We ran DFT (r2SCAN) on tetragonal NiRh14 (P42/mnm, tetragonal) and found that its density is 11.77 g/cm3, its signed distance to the hull of all other phases (positive above) is 214 meV/atom, its E_coh is 5.17 eV/atom and its Fermi-level density of states is 1.38 per eV per atom.
We ran r²SCAN+U on In7GeV8O28 (P1) and found that its shear modulus μ is 36 GPa and its modulus of elasticity is 97 GPa.
When Ge in dilute solid solution in beta-ZrSi (Cmcm, orthorhombic) is calculated with DFT (r2SCAN), the heat of solution of germanium on the silicon sublattice is -0.96 eV, the E_sol(Ge_Si) at the solubility limit is 0.08 eV, the relaxation volume of Ge on the Si site is 2.0 Å3 and the Ge–vacancy binding energy for Ge on the Si site is 0.25 eV.
When the (110) surface plane of tetragonal TiNi2Rh (P4/mmm, tetragonal) is calculated with DFT (r2SCAN), the surface formation energy is 2.67 J m-2.
When the (110) surface plane of orthorhombic YBO3 (Cmcm, orthorhombic) is calculated with DFT (r2SCAN), the surface formation energy is 0.80 J m-2.
We ran DFT (r2SCAN) on the (111) surface plane of tetragonal TiFePt2 (I4/mmm, tetragonal) and found that its surface formation energy is 2.36 J m-2.
When the (10-10) surface plane of trigonal RuIr2Si2 (P-3m1, trigonal) is calculated with DFT (r2SCAN), the surface formation energy is 2.30 J m-2.
We ran DFT (r2SCAN) on B1 YSe (no spin) and found that its average volume per atom is 23.9 Å³/atom. When YSe (Fm-3m) is measured, the volume is 23.19 Å³/atom (diffraction).
We ran r²SCAN+U+rVV10 on K3Mn2F7 (I4/mmm) and found that its enthalpy of formation is -3.02 eV/atom.
When tetragonal La20Ag3AuS32 (I-4, tetragonal) is calculated with r²SCANh, the magnetic moment is 0.00 μ_B/atom.
We ran DFT (r2SCAN) on tetragonal ZrCuGe2 (P4/nmm, tetragonal) and found that its density is 7.56 g/cm3, its signed distance to the hull of all other phases (positive above) is -16 meV/atom, its E_coh is 4.84 eV/atom and its Fermi-level density of states is 0.40 per eV per atom.
When rhombohedral Ti2Cr2C3 (R-3m, rhombohedral) is calculated with DFT (PBEsol), the K0 is 220 GPa.
When tetragonal La2Ni4ZnSi3 (P4mm, tetragonal) is calculated with DFT (r2SCAN) (remark: the magnetic order is undecided), the site magnetic moment (max.) is 0.37 μ_B, the magnetisation μ0M is 0.06 T, the abs(P(EF)) is 14 % and the magnetic energy difference ΔE = E_other − EFM (lowest-energy other order) is 0.0 meV per magnetic atom.
When orthorhombic ZrVMo (Imma, orthorhombic) is calculated with DFT (r2SCAN), the K0 is 166 GPa.
When orthorhombic Ca3Au2Bi2 (Cmmm, orthorhombic) is calculated with HSE06 with spin-orbit coupling, the SOC-induced band gap narrowing (HSE06) is 0.00 eV.
When Mg3BN3 (P63/mmc) is calculated with HSE06 with spin-orbit coupling where it matters, over all directions, the CBM effective mass is 0.36 m₀.